Calculated properties

According to DFT-PBEsol, cubic In₂Ge₂O₇ (space group #227) has a volume of 10.6 Å³ per atom. As measured, In2Ge2O7 (C2/m) has a volume of 12.73 Å³/atom (300 K, diffraction).